crystal	space group	theory	result	experiment
SrTiN2 (strontium titanium nitride)	P4/nmm, #129	DFT-r2SCAN	lowest Γ-point optical vibrational wavenumber 112 cm⁻¹; highest Γ-point phonon frequency without LO–TO splitting 816 cm⁻¹	-
iodic anhydride	Pc, #7	r²SCAN+D4	lowest Γ-point optical vibrational wavenumber 44 cm⁻¹; highest Γ-point phonon frequency without LO–TO splitting 856 cm⁻¹	I2O5 (P21/c): highest zone-centre phonon 834 cm⁻¹ (Raman spectroscopy)
Co2Pt intermetallic	Cmcm, #63	DFT-r2SCAN	lowest Γ-point optical vibrational wavenumber 116 cm⁻¹; highest Γ-point phonon frequency without LO–TO splitting 246 cm⁻¹	-
AsSeI	P3m1, #156	r²SCAN+rVV10	lowest Γ-point optical vibrational wavenumber 72 cm⁻¹; maximum phonon frequency ω_max at Γ (with NAC) 242 cm⁻¹	-
sulfur(II) bromide	Cc, #9	r²SCAN+rVV10	lowest Γ-point optical vibrational wavenumber 20 cm⁻¹; maximum phonon frequency ω_max at Γ (with NAC) 390 cm⁻¹	-
rhombohedral arsenous iodide	R-3, #148	r²SCAN+D4	lowest Γ-point optical vibrational wavenumber 38 cm⁻¹; maximum phonon frequency ω_max at Γ (with NAC) 216 cm⁻¹	-
(C2HN3Cl2)(Cl2)	P-1, #2	r²SCAN+D4	lowest Γ-point optical vibrational wavenumber 33 cm⁻¹; highest Γ-point phonon frequency without LO–TO splitting 3503 cm⁻¹	-
Zr3Nb2GaAl3 intermetallic	P63/mcm, #193	DFT-r2SCAN	lowest Γ-point optical vibrational wavenumber -66 cm⁻¹; highest Γ-point phonon frequency without LO–TO splitting 331 cm⁻¹	-
SrHgF4	I41/amd	r²SCAN+rVV10	lowest Γ-point optical vibrational wavenumber 55 cm⁻¹; maximum phonon frequency ω_max at Γ (with NAC) 376 cm⁻¹	-
AuI2Br	P-1, #2	r²SCAN+rVV10	lowest Γ-point optical vibrational wavenumber 26 cm⁻¹; maximum phonon frequency ω_max at Γ (with NAC) 210 cm⁻¹	-
PNH2Br3	P-1, #2	r²SCAN+D4	lowest Γ-point optical vibrational wavenumber -54 cm⁻¹; maximum phonon frequency ω_max at Γ (with NAC) 3454 cm⁻¹	-
thorium(IV) selenite	C2/c, #15	r²SCAN+rVV10	lowest Γ-point optical vibrational wavenumber 60 cm⁻¹; maximum phonon frequency ω_max at Γ (with NAC) 905 cm⁻¹	-
CsPF6	R-3m	r²SCAN+rVV10	lowest Γ-point optical vibrational wavenumber -48 cm⁻¹; maximum phonon frequency ω_max at Γ (with NAC) 898 cm⁻¹	-
CsBiO2 (cesium bismuth oxide)	P21/c, #14	r²SCAN+rVV10	lowest Γ-point optical vibrational wavenumber 21 cm⁻¹; maximum phonon frequency ω_max at Γ (with NAC) 616 cm⁻¹	-